Computed values

Formula & Symmetry & Functional & Remark & Result & observed \\
\hline
orthorhombic Y2ScRh & Imm2 & r²SCAN & - & bulk modulus 62 GPa & - \\
orthorhombic Zr2Au4Al3 & Cmce & r²SCAN & - & site moments (Zr) 0.22 μB & - \\
orthorhombic KU3O9 & Cmmm & r2SCAN+U & - & nearest neighbours (U–O) 2.03 Å; nearest neighbours (K–O) 2.87 Å & - \\
tetragonal EuCo2P2 & I4/mmm & r²SCAN & - & states at the Fermi level 0.63 per eV per atom & - \\
orthorhombic YSc3Pt2 & Pmc21 & r²SCAN & - & mean Bader charge (Y) 1.56 e; mean Bader charge (Sc) 1.48 e; mean Bader charge (Pt) -3.01 e & - \\
monoclinic Y3Cu2Sn4 & C2/m & r²SCAN & - & interband ε2 (3 eV) 18; interband ε2 (5 eV) 8.4 & - \\
orthorhombic U2O2Cl4F & Cmmm & r2SCAN+U & - & mean electron effective mass 3.10 m_e & - \\
tetragonal SrMg2Sn2 & P4/nmm & r²SCAN & - & interband ε2 (3 eV) 20; interband ε2 (5 eV) 4.9 & - \\
rhombohedral FeTi3S6 & R-3 & r²SCAN & - & mean spins with what they induce (Fe) 2.27 μB & - \\
antifluorite K2ReCl6 & - & r2SCAN+rVV10 & - & sizes of spin moments (with spin-orbit coupling, Re) 1.77 μB & - \\
Mg6Ga5Bi & Cmmm & r²SCAN & - & formation energy -0.1 eV/atom & - \\
rhombohedral Zr3O & R32 & r²SCAN & metallic, and in good metals electrons carry most of the heat & electronic thermal conductivity by Wiedemann Franz at 300 K 7.2 W/(m K); bulk over shear modulus 2.11; longitudinal sound speed 5.85 km/s; transverse sound speed 3.15 km/s; mean sound speed 3.52 km/s; Debye temperature 400 K; minimum lattice thermal conductivity 0.99 W/(m K) & - \\
tetragonal YCuAs2 & P4/nmm & r²SCAN & - & permittivity at 633 nm (ε1) 2.5; permittivity at 633 nm (ε2) 12 & - \\
rhombohedral Cd3PuO6 & R-3 & r²SCAN & - & net magnetic moment 0.2 μB/atom & - \\
hexagonal YIr3B2 & P6/mmm & r²SCAN & - & mean interband ε2 from 800 to 2500 nm 31 & - \\
monoclinic Tl2Ni(SeO4)2·6H2O & P21/c & HSE & - & sizes of the largest moments within atomic spheres (Ni) 1.74 μB & - \\
monoclinic PdPt3B2 & Pm & r²SCAN & - & bulk modulus 222 GPa & - \\
cubic DyMg3 & Fm-3m & r²SCAN & - & volume 24 Å³/atom & volume 23.99 Å³/atom (diffraction) \\
orthorhombic BaPt2Ga3 & Cmcm & r²SCAN & - & electrons per atom (filled shells, Ga 4p) 2.4; band centre from the Fermi level (filled shells, Ga 4p) -3.65 eV & - \\
hexagonal Ta2V3Si & P63/mmc & r²SCAN & - & field gradient Vzz (Ta) -9.46 ×10²¹ V/m²; field gradient's asymmetry (Ta) 0.00; quadrupole coupling size (Ta) 725 MHz; highest NQR line (Ta) 155 MHz; field gradient Vzz (V) 1.04 ×10²¹ V/m²; field gradient's asymmetry (V) 0.95 & - \\
orthorhombic YAlO3 & Pmc21 & r²SCAN & - & field gradient Vzz (Y) 13.5 ×10²¹ V/m²; field gradient's asymmetry (Y) 0.32; field gradient Vzz (Al) -2.03 ×10²¹ V/m²; field gradient's asymmetry (Al) 0.36; quadrupole coupling size (Al) 7.18 MHz; highest NQR line (Al) 2.10 MHz & - \\
hexagonal Zr6SiAs2 & P-62m & r²SCAN & - & reflectance (450 nm) 38 %; reflectance (550 nm) 62 %; reflectance (633 nm) 64 %; reflectance (650 nm) 63 % & - \\
tetragonal Ti2MnIr & P4/mmm & r²SCAN & - & volume 14 Å³/atom & - \\
orthorhombic AgC3O4N & Pbca & r²SCAN & - & bulk over shear modulus 2.89; longitudinal sound speed 3.89 km/s; transverse sound speed 1.89 km/s; mean sound speed 2.12 km/s; Debye temperature 282 K; minimum lattice thermal conductivity 0.85 W/(m K) & - \\